| Crystal | Symmetry | System | measured | Method | Remark | Result |
|---|---|---|---|---|---|---|
| La₂Zr₂O₇ | Fd3̄m | - | - | MS2 | - | elastic constant C33 279 GPa; elastic constant C44 91.5 GPa; elastic constant C66 91.5 GPa |
| LiClO₄ | Pnma | - | a = 8.645, b = 6.851, c = 4.825 Å (173 K, diffraction, on the paper's own axes) | vdW-DF-cx | - | lattice constant a 8.721 Å; lattice constant b 6.837 Å; lattice constant c 4.864 Å |
| chalcopyrite CdSnAs₂ | - | - | - | PBE+D3 | - | elastic constant C33 70.5 GPa; elastic constant C44 31.7 GPa; elastic constant C66 31.0 GPa |
| CsCl-type CsBr | Pm3̄m | - | electronic permittivity = 2.78 (square of refractive index) | RPBE | - | electronic permittivity 2.65 |
| paraelectric SbSI | Pnma | - | a = 8.52, b = 4.1, c = 10.13 Å (diffraction, on the paper's own axes) | GGA-PBEsol | - | lattice constant a 8.468 Å; lattice constant b 4.037 Å; lattice constant c 10.176 Å |
| orthorhombic YFeO₃ | - | - | band gap = 2.6 eV (n-type) | vdW-DF-cx | - | theoretical band gap 0.48 eV |
| alpha-BeO | - | - | a = 2.699, c = 4.401 Å (hexagonal) | vdW-DF-cx | - | lattice constant a 2.706 Å; lattice constant c 4.395 Å |
| CsSmGeSe₄ | P2₁2₁2₁ | - | volume = 31.04 Å³/atom (298 K, diffraction) | PBE0 | - | volume 32.5 Å³/atom |
| Fe₂SiO₄ | Pnma | - | ordered moment = 4 μB (for Fe, 4.2 K, Fe I site) | rVV10 | - | spin moment of Fe 3.32 μB |
| HfAg | P4/nmm | - | - | r²SCAN | - | cohesive energy 4.76 eV per atom |
| Bi₂ZnB₂O₇ | Pba2 | - | - | revPBE+D3 | - | formation energy -1.75 eV/atom |
| YB6 | Pm-3m | - | - | vdW-DF2 | - | formation energy -0.41 eV/atom |
| alpha-SnSe | Pnma | on the r2SCAN+rVV10 structure | band gap = 0.9 eV (Pnma, indirect) | PBE0 | - | theoretical band gap 1.60 eV |
| antifluorite Rb₂S | - | - | a = 7.665 Å (fluorite or antifluorite type) | LDA | - | lattice constant a 7.523 Å |
| Ti₃O₅(OH)₂ | C2/m | - | - | GGA-PBEsol | - | lattice constant a 15.943 Å; lattice constant c 9.376 Å; cell angle β 99.55 degrees |
| TlTiO(PO₄) | Pna2₁ | r2SCAN-D4 optimized structure | - | r²SCAN | of the electrons alone, at long wavelengths | refractive index 2.05; birefringence 0.0743 |
| Ba₂B₆O₉(OH)₄ | P2₁ | - | volume = 9.86 Å³/atom (296 K, diffraction) | r²SCAN | - | volume 9.9 Å³/atom |
| Ti₂InC | P6₃/mmc | - | - | r2SCANh | without LO-TO splitting | highest zone-center phonon frequency 643 cm-1 |
| palmierite-type Ba₃V₂O₈ | - | - | - | r2SCAN0 | the highest polar mode's | TO phonon at Γ 916 cm⁻¹ |
| Li₂Pd₃B | P4₃32 | - | - | BEEF-vdW | - | formation energy -0.43 eV/atom |
| In₄Se₃ | Pnnm | - | a = 12.308 Å (single crystal, single-crystal X-ray diffraction, on the paper's own axes) | r2SCANh | - | lattice constant a 12.471 Å; lattice constant b 15.739 Å; lattice constant c 4.089 Å |
| GaBr3 | P21/c | - | volume = 32.76 Å³/atom (diffraction) | r2SCAN0 | - | volume 34.9 Å³/atom |
| Cr2O3 | R-3c | - | static permittivity = 12 | GGA-PBEsol | - | static dielectric constant 16.3 |
| LuCd₄O(BO₃)₃ | Cm | - | - | HSE | - | theoretical band gap 3.71 eV |
| covellite CuS | - | - | - | r2SCANh | - | theoretical band gap 0.00 eV |
| pyrite-type PtAs₂ | - | - | Debye temperature = 325 K (approximate) | r2SCAN0 | - | Debye temperature 415 K |
| NiPS₃ | C2/m | - | - | r2SCAN-L | - | volume 20.3 Å³/atom |
| CsAg₅Te₃ | P4₂/mnm | - | - | r²SCAN | - | formation energy -0.36 eV/atom |
| ulexite (NaCaB₅O₆(OH)₆·5H₂O) | - | - | volume = 8.61 Å³/atom (diffraction) | r2SCAN0 | - | volume 8.3 Å³/atom |
| B2 TiNi | - | - | TiNi (P21/m): volume = 13.73 Å³/atom (diffraction) | revPBE+D3 | - | volume 12.8 Å³/atom |
| tarapacaite (K₂CrO₄) | - | - | static permittivity = 7.31 (291 K, at 63 MHz, powder value converted to compact solid, high-frequency powder measurement) | PBE+D3 | - | static dielectric constant 7.9 |
| alpha-As₂Te₃ | C2/m | - | formation enthalpy = -9 kcal/mol (298 K) | BEEF-vdW | - | formation energy 0.01 eV/atom |